formula  symmetry  functional  cell volume per atom [Å³ per atom]  experiment
cubic Mn₃GaN  Pm-3m  PBEsol  10.3  volume 11.85 Å³/atom (diffraction)